Computed values

- BaPdSn2 in R-3m: DFT-r2SCAN bulk modulus 55 GPa
- ScRhZn intermetallic in Cmcm: DFT-r2SCAN bulk modulus 126 GPa
- MnCO3 in P2/c: r²SCAN+U bulk modulus 108 GPa [experiment: MnCO3 (R-3c): bulk modulus = 108 GPa (compression equation of state)]
- C7H5F2NO in P21: r²SCAN+rVV10 bulk modulus 14 GPa
- Mg2Ir3Sb in P-3m1: DFT-r2SCAN bulk modulus 184 GPa
- Ti3C2 (titanium carbide) in Fddd: DFT-r2SCAN bulk modulus 183 GPa
- Mg4Pt2Ag3 intermetallic in C2/m: DFT-r2SCAN bulk modulus 95 GPa
- C28H30MnN6O8S2 in P-1: r²SCAN+rVV10 bulk modulus 15 GPa
- ordered LaMg0.25Zn0.75 in Pmmm: DFT-r2SCAN bulk modulus 44 GPa
- La2YHfAs4 (lanthanum yttrium hafnium arsenide) in P2/m: r²SCAN+rVV10 bulk modulus 89 GPa
- La5ZnPb3 intermetallic in P63/mcm: DFT-r2SCAN bulk modulus 48 GPa
- Mg2Zr2CuAgAu2 in P-4m2: DFT-r2SCAN bulk modulus 116 GPa
- Cu2BeGeSe4 in I-42m: DFT-r2SCAN bulk modulus 72 GPa
- Ca3RhIn3Ge2 (calcium rhodium indium germanide) in P-62m: DFT-r2SCAN bulk modulus 65 GPa
- Ba2Mg2Sb3 (barium magnesium antimonide) in C2/m: r²SCAN+rVV10 bulk modulus 38 GPa
- Cd2ZrF8·6H2O in C2/c: r²SCAN+rVV10 bulk modulus 50 GPa